PBEsol predicts that alpha-cristobalite GeO2 (P41212) has a lowest optical phonon frequency at Γ (imaginary shown as negative) of 71.44 cm-1, an ε_∞ (isotropic average) of 2.959, a direction-averaged n(0) of 1.720 and an optical anisotropy Δn (n_e − n_o) of -0.008. As measured, GeO2 (P42/mnm) has an electronic permittivity of 4.1 (in the basal plane). As measured, GeO2 (hexagonal, P3121) has a size of the birefringence of 0.04. As measured, GeO2 (quartz, P3121) has a refractive index of 1.735.
LAK predicts that HfSTe (F-43m) has an E_form of -1.31 eV atom⁻¹.
PET-OMat-S (machine-learned potential) gives NaBrF₂ (R-3m, No. 166) (-1.2% biaxial strain parallel to (0001)) a ΔE vs. the undeformed cell of 0.671 meV atom⁻¹ and an average in-plane normal stress (+ tensile, − compressive) of -0.486 GPa.
PBEsol gives TiMn₂Ga (Fm-3m, No. 225) (fixed TiRu₂Ga cell) (remark: doubtful) an elastic stiffness coefficient c12 of 81.08 GPa, an elastic stiffness coefficient c44 of 81.40 GPa, a largest local spin magnetic moment μ_spin of 1.908 μ_B, a ν_VRH of 0.256, an aggregate compressional wave velocity V_P of 5.402 km/s and a transverse wave speed c_T in a polycrystalline solid of 3.093 km/s.
MACE-MPA-0 (machine-learned potential) predicts that Ti₃Co₂NiSi₃ (P3m1, No. 156) has a bulk modulus K of 144 GPa.
PBEsol gives Ni₂SiO₄ spinel (under uniaxial strain of -1.5% in the [111] direction) a magnetization M of 0.57 μB/atom.
PBEsol gives CoIn₆ (P4/mmm, No. 123) (under uniaxial strain of -2% in the [100] direction) an electronic DOS in a window of about ±0.2 eV centered on the Fermi energy of 0.649 states/eV per atom, a ΔE vs. the undeformed cell of 2.452 meV atom⁻¹ and a stress along the uniaxial loading direction (positive for tension) of -1.400 GPa.
PBEsol gives Mg2HgSe2Te (Cm) a volume of 29.2 Å^3/atom.
HSE06+BSE gives AgH₂OCl (Pmma, No. 51) (+2% biaxial strain parallel to (001)) a binding energy of the lowest zero-momentum exciton of 0.573 eV.
HSE06 gives Li₃YAs₂ (P-3m1, No. 164) a volume of 17.3 Å^3/atom.
rVV10 predicts that MgTi₃Ir₂NiIn₂ (Amm2, No. 38) (remark: doubtful: it includes the strain energy of another functional's geometry) has an E_form of -0.40 eV atom⁻¹.
PBEsol+D3(BJ) gives La4ZnAg5 (Amm2) an electronic DOS in a window of about ±0.2 eV centered on the Fermi energy of 0.850 states/eV per atom.